First-principles data

## hexagonal W4Re2C5 [P6_3/mmc], spin polarization neglected
r2SCAN meta-GGA results
average volume per atom: 10.7 Å3/atom

## cubic Ir4Zn3Al [Im-3m]
r2SCAN meta-GGA results
average volume per atom: 13.5 Å3/atom

## MgAl2Te4 [I-4]
r²SCAN+rVV10 results
average volume per atom: 32.2 Å3/atom

## tetragonal CuFeSe2 [I-42d]
r2SCAN meta-GGA results
average volume per atom: 21.1 Å3/atom
lab value: CuFeSe2 (P-42c): volume = 21.12 Å³/atom (diffraction)

## Ga2OF4 [P21/c]
r2SCAN meta-GGA results
average volume per atom: 10.7 Å3/atom

## orthorhombic KCaBrCl4 [Pnma]
HSEsol results
average volume per atom: 32.9 Å3/atom

## rhombohedral Sc3GaO6 [R-3]
r2SCAN meta-GGA results
average volume per atom: 11.4 Å3/atom

## orthorhombic Lu2Co3Ga9 [Cmcm]
r2SCAN meta-GGA results
average volume per atom: 15.0 Å3/atom

## tetragonal CdBe3Se4 [I-42m]
HSE06 hybrid DFT results
average volume per atom: 19.6 Å3/atom

## Cu2HfTe3 [C2/m]
r²SCAN+rVV10 results
average volume per atom: 24.0 Å3/atom
lab value: volume = 24.42 Å³/atom (diffraction)

## monoclinic Pb2O3 [P2_1/c]
HSE06 hybrid DFT results
average volume per atom: 15.6 Å3/atom
lab value: volume = 15.28 Å³/atom (diffraction)

## orthorhombic Fe5Ga [Cmmm]
r2SCAN meta-GGA results
average volume per atom: 12.1 Å3/atom

## tetragonal CuBe18BSe20 [P-42m]
HSE06 hybrid DFT results
average volume per atom: 17.1 Å3/atom

## tetragonal LiCuBe7 [I4_1md]
r2SCAN meta-GGA results
average volume per atom: 8.8 Å3/atom

## orthorhombic Ba2MgAsP [Cmc2_1]
r²SCAN+rVV10 results
average volume per atom: 31.2 Å3/atom

## Sr3LaGa2Ir2As2O6 [P4mm]
r2SCAN meta-GGA results
average volume per atom: 15.5 Å3/atom

## monoclinic Li8(NO3)6(O2) [P2_1/c]
r²SCAN+rVV10 results
average volume per atom: 9.2 Å3/atom

## tetragonal Sr6CaBi2F10 [I4/mmm]
r2SCAN meta-GGA results
average volume per atom: 19.7 Å3/atom

## orthorhombic RhSBr [Pmmn]
rev-vdW-DF2 results
average volume per atom: 22.0 Å3/atom

## V3Fe5CuGe [R3m]
r2SCAN meta-GGA results
average volume per atom: 12.3 Å3/atom

## Heusler LuNi2Sn [Fm-3m]
r2SCAN meta-GGA results
average volume per atom: 16.0 Å3/atom
lab value: volume = 15.97 Å³/atom (diffraction)

## triclinic Pb5Bi4Sn2Te13 [P-1]
r2SCAN meta-GGA results
average volume per atom: 36.0 Å3/atom

## Te2SeO7 [Pmn21]
r²SCAN+D4 results
average volume per atom: 15.2 Å3/atom

## BiZnAlS4 [P4/nnc]
r²SCAN+rVV10 results
average volume per atom: 21.3 Å3/atom